First-principles data

cubic BaSrHf2O6 in Fm-3m / DFT (PBE) (remark: doubtful) / formation energy per atom: -3.30 eV/atom
Ag$_3$AuAs$_4$O$_{12}$ in #5 / DFT (PBE) / formation energy per atom: -0.78 eV/atom
MnP-type platinum silicide / DFT (PBEsol) (remark: doubtful: it includes the strain energy of another functional's geometry) / formation energy per atom: -0.72 eV/atom; vs measured: formation enthalpy = -120 kJ/mol (298.15 K)
Al$_3$Ga$_2$P$_5$ (aluminum gallium phosphide) in #119 / DFT (PBE) / formation energy per atom: -0.55 eV/atom